DFT results

We ran LDA on the lithium tantalum niobium oxide Li₂TaNbO₆ (space group R3, rhombohedral) (R3 order with 70% unlike pairs) and found that its lattice constant a is 5.079 Å, its lattice constant c is 13.69 Å, its density is 6.253 g/cm³ and its mean distance to the nearest neighbour is 1.921 Å.

When MnFe4Pt2Ni3 (space group Pm) (+1% uniaxial strain along [010]) is calculated with vdW-DF-cx, the density of states within about 0.2 eV of the Fermi level is 0.719 states/eV per atom, the spin polarisation near the Fermi level is -43.54 % and the largest spin moment on one atom is 3.296 μB.

When MoWSeTe₃ (space group P3m1, trigonal) (at 3 GPa) is calculated with GW (G0W0 from PBE) (remark: doubtful), the calculated smallest direct gap is 1.129 eV.

When Si3Ge3N8 (space group P-6) is calculated with PET-OMAD-S+D3(BJ) (machine-learned potential), the volume is 11.2 Å³ per atom.

When the barium strontium indium oxide BaSrIn₂O₅ (space group Cc, monoclinic) (+1.5% uniaxial strain along [100]) is calculated with PBEsol+D3, the electron effective mass is 0.25 electron masses.

When CoTe (space group P63/mmc) (-1.5% biaxial strain in the (0001) plane) is calculated with PBE+SOC, the density of states at the Fermi level is 0.795 states/eV per atom.

We ran LDA on the vanadium tungsten nitride V₂W₃N₅ (space group P6̄m2, hexagonal) (remark: doubtful: it includes the strain energy of another functional's geometry) and found that its formation energy is -0.95 eV per atom.

We ran Stillinger-Weber (force field) on Cd3Zn3Se2Te4 (space group P3m1) (remark: without LO-TO splitting) and found that its highest zone-center phonon is 297 cm⁻¹.

When BiLuO3 (space group P3m1) is calculated with GGA-PBE, the static dielectric constant is 49.9.

We ran HSE on HfTiSrBaO₆ (space group I4̄, tetragonal) (-2% biaxial strain in the (110) plane) and found that its calculated band gap is 4.16 eV.

We ran PBE+D3(BJ) on W2SSe3 (space group P3m1) (+0.75% biaxial strain in the (0001) plane) and found that its strain normal to the (0001) plane is -0.276 %.

Measurements on GaN (P63mc) find a volume of 11.52 Å³/atom (diffraction). When wurtzite gallium nitride is calculated with PET-OMat-S (machine-learned potential), the volume is 11.8 Å³ per atom.

When intermetallic MoFeNi (space group P3m1, trigonal) is calculated with LDA (remark: doubtful), the magnetic moment is 0.75 μB per atom.

We ran GGA-PBE on hafnium phosphide (space group Fm3̄m, cubic) and found that its density of states within about 0.2 eV of the Fermi level is 0.421 states/eV per atom, its mean Fermi velocity is 8.728 10⁵ m/s, its shear modulus (Hill average) is 79.94 GPa, its Young's modulus (Hill average) is 203.1 GPa, its elastic constant C11 is 365.4 GPa and its elastic constant C12 is 38.38 GPa.

Measurements on unstrained CdS (hawleyite, F-43m) find a refractive index of 2.5 (at 589 nm). Measurements on unstrained CdS (zincblende, F-43m) find an electronic permittivity of 5.27. When hawleyite (cadmium sulphide) (+3% uniaxial strain along [001]) is calculated with GGA-PBEsol (remark: doubtful), the mean electronic relative permittivity is 6.512 and the long-wavelength refractive index (mean over directions) is 2.552.

Experiment gives SiO2 (amorphous, fused silica) a band gap of 8.9 eV. We ran vdW-DF-C09 on SiO2 (space group I41/amd) and found that its calculated band gap is 5.68 eV.

We ran GGA-PBEsol on the lead zirconium tin oxide Pb₃ZrSn₂O₉ (space group Amm2, orthorhombic) and found that its electron effective mass is 0.45 electron masses.

We ran rev-vdW-DF2 on silicon carbide (space group P6̄m2, hexagonal) (-1% uniaxial strain along [1-100]) and found that its lowest optical phonon at the zone centre (negative if imaginary) is 62.62 cm⁻¹.

When orthorhombic MgSiN2 (space group Pna21) is calculated with mBJ, the hole mass (harmonic mean over directions) is 1.696 m_e.

In the lab, HfSiO4 (I41/amd) shows a formation enthalpy of -2050 kJ/mol (powder, 298 K, drop solution calorimetry). When hafnium silicate (space group F4̄3m, cubic) is calculated with LDA, the formation energy is -3.36 eV per atom.

When ordered In₀.₅Ga₀.₅Sb (space group P3m1, trigonal) is calculated with WC, the volume is 32.1 Å³ per atom.

When PbNdV2O5 (space group P4/mmm) is calculated with GGA-PBEsol, the volume is 11.9 Å³ per atom.

When ordered NiGe₀.₅Si₀.₅ (space group Pmm2, orthorhombic) is calculated with PET-OMat-S (machine-learned potential), the formation energy is -0.26 eV per atom.

When ε-nickel nitride is calculated with GGA-PBEsol, the formation energy is -0.07 eV per atom.

When intermetallic Fe₂Co₃Ni₃ (space group P4̄m2, tetragonal) (+1% biaxial strain in the (001) plane) is calculated with MEAM (force field), the energy relative to the unstrained cell is 1.775 meV/atom and the mean in-plane stress, positive in tension is 2.466 GPa.

When SnGeSi2O8 (space group C2) is calculated with GGA-PBEsol, the lowest optical phonon at the zone centre (negative if imaginary) is 67.21 cm⁻¹.

We ran PET-MAD-S 1.6+D3(BJ) (machine-learned potential) on AlGaAsSb (space group R3m, rhombohedral) (+1% biaxial strain in the (0001) plane) and found that its lowest optical phonon at the zone centre (negative if imaginary) is 58.67 cm⁻¹.

When Ge4SSe2Te (space group Pm) is calculated with PW91 (remark: doubtful), the electron effective mass is 0.23 electron masses.

We ran optB88-vdW on the lanthanum lutetium aluminum oxide La₂LuAlO₆ (space group C2/m, monoclinic) (-3.6% uniaxial strain along [010], other dimensions held) (remark: doubtful) and found that its hole mass (harmonic mean over directions) is 1.300 m_e.

We ran PBEsol+D3(BJ) on the cadmium lead telluride CdPbTe₂ (space group P3m1, trigonal) (remark: without LO-TO splitting) and found that its highest zone-center phonon is 156 cm⁻¹.

When RuAl (Pm-3m) is measured, the volume is 13.39 Å³/atom (diffraction). We ran GGA-PBEsol on B2 ruthenium aluminide and found that its volume is 13.2 Å³ per atom.

We ran GGA-PBE on MoSSe (space group P6₃mc, hexagonal) and found that its calculated smallest direct gap is 1.596 eV.